Relaxed structures from a DFT study of Sb on Te's site in CdTe (F-43m)

They can include metastable forms and reference structures, such as a clean host or a free molecule. Learned potentials proposed many of the starting structures, and made any amorphous part.

A periodic cell (Cd27SbTe26, charge -1), relaxed in r2SCAN+rVV10:
54
Lattice="9.7754 0 -9.7754 0 9.7754 -9.7754 9.7754 9.7754 0" pbc="T T T"
Cd 9.848 9.845 -19.481
Cd 12.971 12.984 -19.489
Cd 16.298 16.306 -19.532
Sb 11.408 11.421 -17.918
Te 14.663 14.659 -17.944
Te 17.925 17.924 -17.933
Cd 12.968 9.841 -16.359
Cd 9.826 12.979 -16.354
Cd 9.769 6.546 -16.28
Cd 6.538 9.777 -16.283
Cd 16.265 13.043 -16.289
Cd 13.04 16.276 -16.293
Te 11.418 8.145 -14.66
Te 8.14 11.415 -14.655
Te 14.656 11.379 -14.674
Te 17.922 14.647 -14.667
Te 11.386 14.656 -14.675
Te 14.66 17.912 -14.668
Cd 13.04 13.045 -13.067
Cd 9.775 3.27 -13.006
Cd 13.028 6.527 -13.031
Cd 3.269 9.774 -13.012
Cd 9.772 9.779 -13.049
Cd 16.299 9.812 -13.034
Cd 9.803 16.3 -13.036
Cd 16.293 16.291 -13.036
Te 11.422 4.889 -11.403
Te 8.144 8.14 -11.408
Te 14.674 8.145 -11.41
Te 4.888 11.416 -11.406
Te 11.407 11.404 -11.415
Te 17.934 11.382 -11.396
Te 14.661 14.648 -11.408
Te 8.149 14.668 -11.406
Te 11.394 17.921 -11.403
Cd 6.547 3.27 -9.782
Cd 3.27 6.544 -9.784
Cd 9.774 6.51 -9.78
Cd 6.498 9.779 -9.783
Cd 13.039 9.783 -9.779
Cd 9.776 13.042 -9.775
Te 8.149 4.89 -8.133
Te 4.888 8.145 -8.136
Te 11.408 8.137 -8.148
Te 8.137 11.4 -8.148
Te 14.673 11.4 -8.148
Te 11.403 14.67 -8.148
Cd 3.257 3.264 -6.517
Cd 6.521 6.53 -6.53
Cd 9.774 9.78 -6.516
Te 4.89 4.889 -4.891
Te 8.146 8.141 -4.881
Te 11.405 11.397 -4.879
Cd 6.517 3.264 -3.253

A periodic cell (Cd27SbTe26, charge +1), relaxed in r2SCAN+rVV10:
54
Lattice="9.7754 0 -9.7754 0 9.7754 -9.7754 9.7754 9.7754 0" pbc="T T T"
Te 13.828 13.828 -17.888
Te 18.363 18.355 -17.912
Sb 11.798 11.757 -17.481
Cd 9.758 13.155 -16.143
Te 17.747 14.679 -14.964
Te 14.68 17.743 -14.984
Te 11.424 8.146 -14.603
Te 8.136 11.437 -14.595
Te 14.704 11.322 -14.414
Te 11.328 14.714 -14.398
Cd 16.248 16.272 -13.154
Cd 9.771 9.791 -12.997
Cd 16.387 9.724 -12.873
Cd 13.014 13.017 -12.907
Cd 9.716 16.393 -12.841
Te 11.189 4.899 -11.625
Te 4.889 11.196 -11.624
Te 8.087 8.093 -11.492
Te 18.033 11.464 -11.391
Te 14.697 14.684 -11.406
Te 11.492 18.029 -11.388
Te 14.657 8.099 -11.293
Te 11.371 11.37 -11.316
Te 8.098 14.663 -11.257
Cd 6.562 3.297 -9.788
Cd 9.69 6.508 -9.807
Cd 3.297 6.551 -9.788
Cd 6.491 9.713 -9.812
Cd 13.037 9.796 -9.688
Cd 9.796 13.036 -9.67
Te 11.365 8.076 -8.194
Te 8.075 11.358 -8.184
Te 14.702 11.437 -8.157
Te 8.151 4.885 -8.103
Te 4.918 8.115 -8.109
Te 11.446 14.695 -8.144
Cd 12.816 6.306 -6.562
Cd 9.741 9.742 -6.571
Cd 6.304 12.841 -6.56
Cd 6.58 0.067 -6.547
Cd 3.268 3.264 -6.523
Cd 6.547 6.523 -6.47
Cd 0.049 6.575 -6.545
Cd 3.404 9.714 -6.377
Te 11.379 11.371 -4.972
Te 4.886 4.885 -4.883
Te 8.159 8.142 -4.837
Cd 13.065 9.59 -3.561
Cd 9.588 13.061 -3.549
Cd 6.489 3.317 -3.217
Cd 3.293 6.498 -3.239
Cd 2.852 2.869 -0.691
Cd 7.116 7.143 -0.203
Cd 0.557 0.557 -0.047

A periodic cell (Cd27SbTe26, charge +1, net moment 2 μB), relaxed in r2SCAN+rVV10:
54
Lattice="9.7754 0 -9.7754 0 9.7754 -9.7754 9.7754 9.7754 0" pbc="T T T"
Cd 13.04 13.038 -19.544
Sb 11.397 11.392 -17.931
Te 14.664 14.657 -17.916
Te 17.936 17.927 -17.933
Cd 13.044 9.867 -16.275
Cd 9.783 13.033 -16.278
Te 11.411 8.153 -14.679
Te 8.141 11.388 -14.662
Te 11.417 14.655 -14.667
Te 17.925 14.663 -14.669
Te 14.671 17.918 -14.656
Te 14.693 11.407 -14.636
Cd 9.782 9.775 -13.03
Cd 13.037 13.04 -13.025
Cd 9.779 16.298 -13.029
Cd 16.293 16.289 -13.035
Te 11.401 4.882 -11.404
Te 8.137 8.14 -11.412
Te 14.662 8.135 -11.394
Te 4.886 11.391 -11.408
Te 11.407 11.395 -11.41
Te 17.897 11.405 -11.432
Te 8.154 14.651 -11.4
Te 14.66 14.664 -11.401
Te 11.392 17.924 -11.393
Cd 9.774 0.085 -9.784
Cd 3.252 6.526 -9.774
Cd 9.776 6.541 -9.781
Cd 6.518 9.778 -9.769
Cd 13.03 9.785 -9.771
Cd 9.782 13.026 -9.77
Cd 16.286 13.038 -9.778
Cd 6.531 16.301 -9.776
Te 8.156 4.875 -8.157
Te 11.409 8.137 -8.147
Te 4.868 8.157 -8.142
Te 8.143 11.394 -8.146
Te 14.666 11.395 -8.149
Te 11.402 14.653 -8.149
Cd 0.003 6.525 -6.523
Cd 6.515 6.528 -6.514
Cd 13.044 6.538 -6.511
Cd 9.783 9.783 -6.524
Cd 16.294 9.772 -6.527
Cd 6.526 13.04 -6.518
Cd 13.026 13.027 -6.525
Te 4.881 4.878 -4.901
Te 8.156 8.131 -4.897
Te 11.402 11.393 -4.885
Cd 0.001 3.266 -3.266
Cd 6.518 3.283 -3.257
Cd 3.276 6.533 -3.263
Cd 6.523 9.755 -3.258
Cd 13.025 9.772 -3.257

A periodic cell (Cd27SbTe26, net moment 1 μB), relaxed in r2SCAN+rVV10 with forces of up to 0.11 eV/Å left:
54
Lattice="9.7754 0 -9.7754 0 9.7754 -9.7754 9.7754 9.7754 0" pbc="T T T"
Cd 9.812 9.803 -19.524
Sb 11.383 11.367 -17.945
Te 14.66 14.654 -17.929
Te 17.915 17.905 -17.932
Cd 12.966 9.826 -16.351
Cd 9.771 6.536 -16.281
Cd 6.527 9.775 -16.296
Cd 16.279 13.033 -16.287
Cd 13.041 16.298 -16.292
Te 11.412 8.136 -14.656
Te 8.167 11.407 -14.687
Te 14.65 11.375 -14.686
Te 11.403 14.652 -14.676
Te 17.915 14.65 -14.667
Te 14.664 17.919 -14.661
Cd 13.05 13.035 -13.062
Cd 9.766 3.262 -13.023
Cd 3.257 9.775 -13.021
Cd 9.78 9.783 -13.041
Cd 16.291 9.813 -13.046
Cd 6.519 13.035 -13.031
Cd 9.786 16.29 -13.045
Cd 16.291 16.29 -13.036
Te 11.4 4.9 -11.419
Te 14.675 8.148 -11.407
Te 8.132 8.154 -11.416
Te 4.862 11.41 -11.382
Te 11.413 11.404 -11.416
Te 17.924 11.38 -11.408
Te 8.152 14.644 -11.406
Te 14.66 14.649 -11.415
Te 11.397 17.9 -11.415
Cd 6.532 3.261 -9.792
Cd 3.272 6.533 -9.781
Cd 9.768 6.538 -9.788
Cd 6.504 9.783 -9.77
Cd 13.037 9.788 -9.778
Cd 9.788 13.034 -9.769
Cd 12.952 3.278 -9.72
Te 8.139 4.896 -8.159
Te 11.408 8.14 -8.151
Te 14.671 11.4 -8.151
Te 4.888 8.139 -8.138
Te 8.144 11.4 -8.146
Te 11.405 14.667 -8.146
Cd 9.829 3.271 -6.596
Cd 6.522 6.537 -6.514
Cd 9.78 9.783 -6.519
Cd 13.029 13.035 -6.523
Te 4.893 4.873 -4.891
Te 8.151 8.143 -4.883
Te 11.404 11.398 -4.883
Cd 3.277 6.537 -3.259
Cd 6.517 6.518 -0.002

A periodic cell (Cd64SbTe63, net moment 1 μB), relaxed in r2SCAN+rVV10:
128
Lattice="-13.0339 0 13.0339 0 13.0339 13.0339 -13.0339 13.0339 0" pbc="T T T"
Cd -16.28 13.031 3.249
Cd -13.038 9.792 3.266
Cd -6.516 9.774 3.26
Te -14.629 14.674 4.849
Te -4.885 4.879 4.886
Te -8.143 8.137 4.891
Te -11.392 11.39 4.898
Cd -6.516 6.516 6.517
Cd -16.293 9.777 6.516
Cd -9.773 9.772 6.521
Cd -13.024 13.038 6.503
Cd -16.279 16.289 6.502
Te -8.146 4.88 8.148
Te -11.411 8.144 8.145
Te -4.887 8.14 8.146
Te -14.665 11.413 8.138
Te -8.143 11.396 8.147
Te -17.927 14.661 8.146
Te -11.401 14.666 8.14
Te -14.663 17.914 8.143
Cd -6.536 3.256 9.793
Cd -9.772 6.531 9.765
Cd -3.259 6.516 9.774
Cd -19.554 9.778 9.777
Cd -13.036 9.784 9.77
Cd -6.516 9.779 9.774
Cd -0.006 9.765 9.765
Cd -22.821 13.033 9.794
Cd -16.293 13.036 9.779
Cd -9.774 13.039 9.768
Cd -13.027 16.293 9.773
Te -11.412 4.907 11.385
Te -8.145 8.142 11.404
Te -14.671 8.156 11.398
Te -17.932 11.413 11.407
Te -11.404 11.405 11.399
Te -4.888 11.398 11.402
Te -21.223 14.678 11.444
Te -14.662 14.662 11.403
Te -8.144 14.659 11.403
Te -17.924 17.913 11.405
Te -11.405 17.92 11.405
Te -14.666 21.17 11.403
Cd -13.042 6.529 13.025
Cd -6.516 6.522 13.032
Cd -22.802 9.79 13.033
Cd -16.299 9.784 13.033
Cd -9.778 9.778 13.032
Cd -3.265 9.768 13.03
Cd -19.573 13.038 13.047
Cd -13.034 13.034 13.033
Cd -6.511 13.038 13.033
Cd -16.292 16.292 13.039
Cd -9.774 16.294 13.031
Cd -6.517 19.549 13.03
Cd -13.028 19.559 13.04
Cd -9.858 3.294 13.095
Cd -26.037 13.056 13.056
Sb -24.453 14.619 14.649
Te -14.675 24.419 14.649
Te -14.678 4.9 14.655
Te -17.924 8.143 14.658
Te -11.403 8.142 14.662
Te -21.177 11.395 14.681
Te -14.665 11.402 14.663
Te -8.145 11.402 14.659
Te -17.925 14.664 14.664
Te -11.405 14.66 14.662
Te -4.882 14.664 14.662
Te -21.171 17.927 14.663
Te -14.661 17.919 14.663
Te -8.148 17.919 14.663
Te -17.925 21.171 14.666
Te -11.405 21.186 14.665
Cd -12.973 3.29 16.221
Cd -22.867 13.074 16.249
Cd -16.299 6.528 16.293
Cd -13.033 9.777 16.29
Cd -6.518 9.777 16.29
Cd -16.297 13.037 16.293
Cd -9.777 13.033 16.291
Cd -19.567 16.286 16.305
Cd -13.036 16.293 16.294
Cd -6.517 16.291 16.286
Cd -16.294 19.549 16.294
Cd -22.804 19.553 16.295
Cd -9.781 19.557 16.289
Te -14.663 8.141 17.921
Te -17.92 11.396 17.923
Te -11.407 11.401 17.923
Te -21.173 14.631 17.923
Te -14.664 14.658 17.924
Te -8.149 14.66 17.919
Te -24.437 17.932 17.93
Te -17.924 17.916 17.92
Te -11.406 17.918 17.922
Te -21.177 21.18 17.925
Te -14.666 21.174 17.922
Te -17.921 24.439 17.919
Cd -16.292 9.778 19.55
Cd -6.524 13.032 19.547
Cd -22.793 16.286 19.527
Cd -19.551 19.549 19.55
Cd -13.035 6.522 19.551
Cd -9.777 9.778 19.552
Cd -19.55 13.036 19.551
Cd -13.033 13.038 19.557
Cd -16.296 16.293 19.551
Cd -9.782 16.291 19.552
Cd -13.038 19.55 19.552
Te -14.666 11.398 21.178
Te -17.925 14.66 21.175
Te -11.406 14.664 21.186
Te -21.182 17.917 21.175
Te -14.665 17.916 21.179
Te -24.435 21.171 21.175
Te -17.926 21.18 21.179
Te -21.186 24.442 21.186
Cd -16.302 13.036 22.798
Cd -19.551 16.293 22.803
Cd -13.049 16.288 22.822
Cd -22.808 19.549 22.805
Cd -16.295 19.551 22.806
Te -14.677 14.635 24.423
Te -17.924 17.916 24.435
Te -21.182 21.173 24.437
Te -24.453 24.412 24.424
Cd -16.28 16.287 26.05

A periodic cell (Cd64SbTe63, charge -1), relaxed in r2SCAN+rVV10:
128
Lattice="-13.0339 0 13.0339 0 13.0339 13.0339 -13.0339 13.0339 0" pbc="T T T"
Cd -6.507 3.254 3.257
Cd -9.781 6.53 3.255
Cd -13.038 9.806 3.266
Cd -16.264 13.033 3.264
Te -4.89 4.893 4.892
Te -8.145 8.148 4.891
Te -11.387 11.404 4.892
Te -14.669 14.684 4.894
Cd -9.777 3.255 6.528
Cd -6.518 6.521 6.517
Cd -16.293 9.774 6.516
Cd -9.782 9.779 6.518
Cd -19.549 13.027 6.52
Cd -13.037 13.034 6.489
Cd -16.295 16.29 6.52
Te -8.141 4.893 8.145
Te -11.408 8.144 8.144
Te -4.885 8.148 8.149
Te -14.659 11.404 8.142
Te -8.143 11.405 8.147
Te -17.923 14.659 8.148
Te -11.404 14.665 8.131
Te -14.665 17.926 8.15
Cd -13.034 3.262 9.81
Cd -16.291 6.514 9.777
Cd -9.779 6.521 9.776
Cd -19.552 9.774 9.777
Cd -13.039 9.772 9.774
Cd -6.514 9.783 9.778
Cd -22.805 13.033 9.806
Cd -16.295 13.026 9.774
Cd -9.78 13.04 9.765
Cd -19.551 16.288 9.777
Cd -13.03 16.288 9.767
Cd -9.771 19.548 9.774
Cd -16.287 19.555 9.78
Te -11.385 4.894 11.402
Te -14.661 8.141 11.409
Te -8.14 8.151 11.402
Te -17.931 11.409 11.41
Te -11.403 11.403 11.402
Te -4.884 11.405 11.406
Te -21.18 14.685 11.405
Te -14.666 14.662 11.402
Te -8.145 14.659 11.405
Te -17.917 17.925 11.402
Te -11.409 17.92 11.407
Te -14.662 21.181 11.409
Cd -16.258 3.262 13.032
Cd -13.035 6.489 13.033
Cd -22.804 9.806 13.03
Cd -16.297 9.774 13.029
Cd -9.778 9.769 13.037
Cd -19.584 13.036 13.033
Cd -13.037 13.03 13.031
Cd -6.505 13.041 13.04
Cd -16.302 16.287 13.037
Cd -9.773 16.294 13.033
Cd -6.516 19.548 13.03
Cd -19.549 19.553 13.04
Cd -13.027 19.562 13.043
Cd -16.289 22.813 13.045
Cd -26 13.098 13.101
Cd -22.875 16.234 13.098
Te -21.178 17.925 14.645
Te -14.663 24.439 14.65
Te -14.666 4.894 14.682
Te -17.926 8.145 14.66
Te -11.405 8.134 14.663
Te -21.179 11.405 14.682
Te -14.666 11.402 14.665
Te -8.143 11.404 14.661
Sb -24.439 14.67 14.666
Te -17.937 14.664 14.664
Te -11.405 14.659 14.663
Te -4.872 14.666 14.664
Te -14.663 17.919 14.66
Te -8.146 17.922 14.67
Te -17.918 21.179 14.668
Te -11.404 21.198 14.665
Cd -22.877 13.097 16.228
Cd -26.011 16.23 16.229
Cd -16.293 6.521 16.288
Cd -19.553 9.778 16.286
Cd -13.031 9.767 16.29
Cd -16.303 13.039 16.287
Cd -9.773 13.031 16.296
Cd -19.586 16.294 16.293
Cd -13.036 16.293 16.295
Cd -22.809 19.52 16.291
Cd -16.293 19.547 16.298
Cd -19.55 22.806 16.297
Te -14.666 8.148 17.928
Te -17.922 11.403 17.924
Te -11.407 11.403 17.925
Te -21.18 14.644 17.921
Te -14.664 14.658 17.923
Te -8.144 14.663 17.925
Te -24.457 17.922 17.92
Te -17.928 17.914 17.918
Te -11.4 17.92 17.922
Te -21.186 21.173 17.917
Te -14.66 21.179 17.919
Te -17.919 24.438 17.918
Cd -19.552 13.043 19.549
Cd -22.808 16.295 19.515
Cd -26.06 19.55 19.55
Cd -19.554 19.548 19.548
Cd -16.291 9.781 19.552
Cd -13.028 13.04 19.563
Cd -16.294 16.296 19.552
Cd -13.038 19.548 19.552
Cd -22.806 22.805 19.552
Te -14.662 11.402 21.183
Te -17.92 14.662 21.181
Te -11.404 14.665 21.196
Te -21.185 17.914 21.174
Te -14.659 17.914 21.185
Te -24.436 21.177 21.182
Te -17.923 21.175 21.18
Te -21.185 24.438 21.184
Cd -16.288 13.043 22.812
Cd -19.55 16.296 22.807
Cd -26.058 22.81 22.813
Te -14.662 14.644 24.439
Te -17.917 17.915 24.442
Te -21.183 21.18 24.442
Te -24.454 24.438 24.438

A periodic cell (Cd64SbTe63, charge +1), relaxed in r2SCAN+rVV10:
128
Lattice="-13.0339 0 13.0339 0 13.0339 13.0339 -13.0339 13.0339 0" pbc="T T T"
Cd -3.275 3.294 0.038
Cd -6.518 6.516 0.012
Cd -9.74 9.76 0.037
Cd -3.216 0.008 3.226
Cd -13.023 9.814 3.227
Cd -3.279 6.532 3.293
Cd -6.491 9.75 3.293
Te -4.901 4.883 4.9
Te -8.15 8.137 4.897
Te -11.398 11.419 4.886
Te -14.65 14.669 4.888
Cd -3.24 3.271 6.503
Cd -6.51 6.527 6.523
Cd -9.764 9.795 6.503
Cd -13.037 13.033 6.522
Cd -3.27 9.762 6.599
Cd -9.807 16.261 6.622
Cd -0.096 6.607 6.704
Cd -6.43 12.94 6.7
Te -8.169 4.866 8.099
Te -11.429 8.16 8.097
Te -14.683 11.385 8.119
Te -17.908 14.643 8.1
Te -4.913 8.122 8.22
Te -8.167 11.351 8.235
Te -11.448 14.622 8.221
Te -14.72 17.903 8.237
Cd -6.534 3.24 9.682
Cd -9.803 6.497 9.678
Cd -13.063 9.756 9.753
Cd -16.311 13.005 9.752
Cd -9.803 13.004 9.835
Cd -13.068 16.266 9.836
Cd -6.53 16.291 9.809
Cd -9.783 19.54 9.806
Cd -6.54 9.742 9.859
Cd -3.222 13.037 9.853
Cd -16.327 19.531 9.862
Cd -13.028 22.85 9.858
Te -11.598 4.944 11.205
Te -21.123 14.472 11.199
Te -14.7 8.117 11.36
Te -8.253 8.103 11.44
Te -17.948 11.368 11.36
Te -11.452 11.358 11.427
Te -14.715 14.619 11.429
Te -8.163 14.654 11.423
Te -17.964 17.822 11.445
Te -11.415 17.907 11.422
Te -4.879 11.401 11.45
Te -14.666 21.192 11.451
Cd -10.116 2.916 12.314
Cd -6.16 6.883 12.745
Cd -12.724 0.311 12.943
Cd -13.116 6.508 13.044
Cd -16.32 9.747 12.997
Cd -19.559 12.959 13.037
Cd -9.844 9.774 13.105
Cd -13.074 12.998 13.054
Cd -6.524 13.048 13.051
Cd -16.297 16.227 13.11
Cd -9.791 16.279 13.057
Cd -13.024 19.545 13.051
Cd -16.108 22.996 13.079
Te -14.411 24.687 14.608
Te -14.681 4.892 14.717
Te -17.92 8.139 14.67
Te -11.449 8.074 14.68
Te -21.161 11.378 14.711
Te -14.709 11.357 14.661
Te -8.168 11.402 14.659
Te -17.995 14.62 14.682
Te -11.432 14.636 14.658
Te -4.888 14.665 14.673
Te -14.663 17.899 14.663
Te -8.149 17.913 14.663
Te -11.401 21.178 14.672
Te -17.803 21.298 14.682
Te -21.987 17.112 14.763
Sb -24.06 15.033 14.921
Cd -13.083 9.731 16.294
Cd -6.577 9.758 16.29
Cd -16.336 12.985 16.292
Cd -9.814 13.012 16.295
Cd -19.769 16.086 16.321
Cd -13.053 16.255 16.3
Cd -6.529 16.29 16.301
Cd -23.023 19.33 16.319
Cd -16.309 19.49 16.291
Cd -9.771 19.539 16.295
Cd -22.724 13.042 16.366
Cd -26.046 16.364 16.37
Te -18.085 17.865 17.769
Te -21.234 21.011 17.764
Te -14.684 21.201 17.847
Te -17.901 24.417 17.846
Te -11.438 11.36 17.901
Te -14.706 14.626 17.901
Te -8.161 14.639 17.901
Te -11.421 17.908 17.899
Te -14.695 8.144 17.981
Te -17.921 11.372 17.982
Te -21.168 14.543 18.174
Te -24.561 17.934 18.177
Cd -9.796 9.635 19.413
Cd -16.43 16.265 19.418
Cd -13.072 12.993 19.527
Cd -6.486 13.019 19.485
Cd -9.81 16.256 19.513
Cd -19.59 19.512 19.513
Cd -13.048 19.578 19.481
Cd -16.308 22.794 19.52
Te -14.789 17.948 20.998
Te -21.15 24.309 20.999
Te -11.439 14.631 21.142
Te -17.952 21.15 21.115
Te -14.661 11.404 21.235
Te -21.182 17.922 21.212
Te -17.874 14.679 21.256
Te -24.424 21.233 21.253
Cd -9.761 12.875 22.587
Cd -13.193 16.306 22.596
Cd -16.328 19.527 22.76
Cd -19.574 22.771 22.765
Te -17.921 17.927 24.446
Te -21.177 21.176 24.446
Te -14.628 14.746 24.459
Te -24.351 24.479 24.459

A periodic cell (Cd64SbTe63, net moment 1 μB), relaxed in r2SCAN+rVV10:
128
Lattice="-13.0339 0 13.0339 0 13.0339 13.0339 -13.0339 13.0339 0" pbc="T T T"
Cd -3.273 6.523 3.259
Cd -13.037 9.787 3.26
Cd -6.516 9.764 3.259
Cd -16.264 13.044 3.259
Te -4.89 4.881 4.889
Te -8.146 8.137 4.892
Te -11.393 11.406 4.885
Te -14.648 14.693 4.873
Cd -6.517 0 6.517
Cd -6.515 6.503 6.519
Cd -0.004 6.521 6.524
Cd -16.294 9.781 6.515
Cd -9.774 9.768 6.515
Cd -3.258 9.768 6.514
Cd -13.036 13.045 6.491
Cd -6.517 13.025 6.515
Cd -16.287 16.277 6.51
Te -8.151 4.881 8.15
Te -11.414 8.146 8.143
Te -4.889 8.139 8.147
Te -14.662 11.418 8.135
Te -8.147 11.398 8.147
Te -17.927 14.667 8.146
Te -11.402 14.665 8.136
Te -14.667 17.916 8.145
Cd -16.297 6.52 9.775
Cd -9.776 6.517 9.768
Cd -19.556 9.78 9.779
Cd -13.04 9.786 9.768
Cd -6.517 9.766 9.775
Cd -22.811 13.034 9.798
Cd -16.299 13.035 9.771
Cd -9.777 13.037 9.768
Cd -3.265 13.027 9.768
Cd -19.559 16.28 9.783
Cd -13.029 16.291 9.771
Cd -6.52 16.293 9.774
Cd -16.295 19.537 9.774
Cd -9.774 19.544 9.776
Cd -13.039 22.793 9.767
Te -11.417 4.899 11.401
Te -8.151 8.141 11.407
Te -14.671 8.161 11.397
Te -17.932 11.417 11.405
Te -11.404 11.407 11.399
Te -4.89 11.399 11.404
Te -21.198 14.682 11.421
Te -14.664 14.664 11.399
Te -8.144 14.658 11.403
Te -17.927 17.914 11.409
Te -11.405 17.92 11.408
Te -14.668 21.171 11.404
Cd -16.276 3.258 13.031
Cd -13.053 6.522 13.032
Cd -22.804 9.784 13.03
Cd -16.305 9.784 13.029
Cd -9.781 9.775 13.033
Cd -19.575 13.038 13.037
Cd -13.039 13.031 13.029
Cd -6.51 13.037 13.037
Cd -16.291 16.286 13.038
Cd -9.775 16.287 13.033
Cd -19.549 19.547 13.033
Cd -6.519 19.544 13.03
Cd -13.028 19.554 13.039
Cd -16.292 22.802 13.032
Cd -9.829 3.25 13.073
Cd -26.006 13.061 13.055
Te -14.657 24.441 14.647
Te -14.681 4.909 14.668
Te -17.928 8.147 14.655
Te -11.406 8.143 14.66
Te -21.175 11.393 14.673
Te -14.668 11.404 14.661
Te -8.146 11.405 14.657
Sb -24.455 14.669 14.668
Te -17.93 14.664 14.664
Te -11.407 14.657 14.66
Te -4.877 14.663 14.662
Te -21.187 17.926 14.667
Te -14.659 17.919 14.663
Te -8.148 17.917 14.663
Te -17.923 21.179 14.668
Te -11.404 21.189 14.665
Cd -12.973 3.26 16.227
Cd -22.849 13.066 16.228
Cd -13.036 9.771 16.288
Cd -6.513 9.786 16.294
Cd -16.298 13.033 16.289
Cd -9.778 13.028 16.292
Cd -19.565 16.285 16.298
Cd -13.034 16.285 16.293
Cd -6.515 16.287 16.289
Cd -16.291 19.544 16.293
Cd -9.78 19.55 16.288
Cd -22.809 19.556 16.306
Te -14.667 8.145 17.92
Te -17.922 11.399 17.921
Te -11.409 11.402 17.922
Te -21.186 14.644 17.917
Te -14.665 14.657 17.923
Te -8.149 14.661 17.918
Te -24.447 17.941 17.932
Te -17.928 17.92 17.92
Te -11.405 17.917 17.921
Te -21.174 21.193 17.925
Te -14.666 21.182 17.919
Te -17.913 24.452 17.915
Cd -22.809 16.292 19.529
Cd -16.293 16.291 19.546
Cd -13.039 19.545 19.546
Cd -9.774 9.782 19.558
Cd -13.03 13.033 19.556
Cd -9.78 16.284 19.552
Cd -19.551 19.554 19.553
Te -14.666 11.399 21.178
Te -17.926 14.663 21.175
Te -11.407 14.662 21.19
Te -21.181 17.918 21.173
Te -14.669 17.922 21.18
Te -24.433 21.177 21.18
Te -17.924 21.188 21.18
Te -21.182 24.448 21.185
Cd -13.046 16.287 22.817
Te -14.665 14.645 24.438
Te -17.92 17.916 24.436
Te -21.181 21.175 24.436
Te -24.448 24.419 24.427

A periodic cell (Cd27SbTe26, charge +1), relaxed in r2SCAN+rVV10:
54
Lattice="9.7754 0 -9.7754 0 9.7754 -9.7754 9.7754 9.7754 0" pbc="T T T"
Cd 9.845 9.82 -19.52
Cd 13.009 13.087 -19.468
Sb 11.422 11.368 -17.918
Te 14.712 14.673 -17.911
Te 17.945 17.904 -17.939
Cd 13.011 9.816 -16.341
Te 11.447 8.121 -14.662
Te 8.216 11.415 -14.709
Te 14.68 11.378 -14.688
Te 11.451 14.691 -14.659
Te 17.955 14.657 -14.664
Te 14.702 17.958 -14.671
Cd 6.547 6.542 -13.061
Cd 9.821 9.787 -13.06
Cd 13.087 13.048 -13.059
Cd 6.546 13.039 -13.039
Te 11.423 4.877 -11.406
Te 14.691 8.132 -11.417
Te 8.17 8.162 -11.429
Te 4.882 11.414 -11.367
Te 11.442 11.409 -11.432
Te 17.941 11.369 -11.41
Te 8.179 14.639 -11.418
Te 14.703 14.669 -11.428
Te 11.428 17.92 -11.421
Cd 6.562 3.274 -9.803
Cd 3.297 6.538 -9.8
Cd 9.797 6.542 -9.794
Cd 6.545 9.785 -9.778
Cd 13.061 9.792 -9.798
Cd 9.819 13.036 -9.78
Te 8.17 4.893 -8.157
Te 4.916 8.138 -8.152
Te 11.431 8.149 -8.162
Te 8.171 11.404 -8.155
Te 14.692 11.407 -8.175
Te 11.432 14.671 -8.167
Cd 6.564 0.03 -6.551
Cd 9.876 3.334 -6.573
Cd 0.029 6.535 -6.521
Cd 6.523 6.53 -6.516
Cd 13.079 6.561 -6.524
Cd 9.791 9.781 -6.526
Cd 6.549 13.036 -6.5
Cd 13.043 13.032 -6.547
Te 4.907 4.849 -4.899
Te 8.158 8.137 -4.896
Te 11.415 11.401 -4.899
Cd 3.281 0.032 -3.261
Cd 3.297 6.512 -3.258
Cd 9.796 6.549 -3.261
Cd 6.53 9.806 -3.275
Cd 0.011 3.253 -3.244
Cd 6.556 6.529 -0.025

A periodic cell (Cd27SbTe26, charge +1), relaxed in HSE06 with forces of up to 0.15 eV/Å left:
54
Lattice="9.7754 0 -9.7754 0 9.7754 -9.7754 9.7754 9.7754 0" pbc="T T T"
Te 18.351 18.344 -17.906
Te 13.797 13.795 -17.841
Sb 11.806 11.774 -17.49
Cd 9.761 13.16 -16.146
Te 17.751 14.673 -14.956
Te 14.675 17.75 -14.974
Te 11.428 8.155 -14.61
Te 8.144 11.439 -14.601
Te 14.699 11.337 -14.427
Te 11.342 14.704 -14.413
Cd 16.247 16.27 -13.152
Cd 9.77 9.789 -12.997
Cd 16.38 9.734 -12.881
Cd 13.017 13.019 -12.908
Cd 9.727 16.384 -12.852
Te 11.186 4.895 -11.632
Te 4.887 11.194 -11.63
Te 8.086 8.092 -11.491
Te 18.032 11.468 -11.394
Te 14.698 14.684 -11.402
Te 11.492 18.027 -11.391
Te 14.666 8.108 -11.292
Te 11.373 11.375 -11.321
Te 8.107 14.67 -11.262
Cd 6.564 3.298 -9.786
Cd 9.69 6.507 -9.809
Cd 3.298 6.553 -9.786
Cd 6.491 9.712 -9.813
Cd 13.032 9.794 -9.689
Cd 9.792 13.032 -9.672
Te 11.358 8.076 -8.189
Te 8.074 11.352 -8.18
Te 14.698 11.434 -8.158
Te 8.154 4.889 -8.103
Te 4.922 8.12 -8.11
Te 11.443 14.692 -8.147
Cd 12.814 6.312 -6.56
Cd 9.736 9.739 -6.564
Cd 6.311 12.837 -6.558
Cd 6.576 0.071 -6.542
Cd 3.269 3.263 -6.524
Cd 6.548 6.524 -6.471
Cd 0.053 6.571 -6.541
Cd 3.409 9.724 -6.381
Te 11.379 11.371 -4.976
Te 4.888 4.884 -4.878
Te 8.156 8.14 -4.829
Cd 13.059 9.589 -3.562
Cd 9.586 13.055 -3.553
Cd 6.494 3.315 -3.219
Cd 3.293 6.502 -3.239
Cd 2.874 2.888 -0.7
Cd 7.111 7.134 -0.193
Cd 0.545 0.546 -0.044
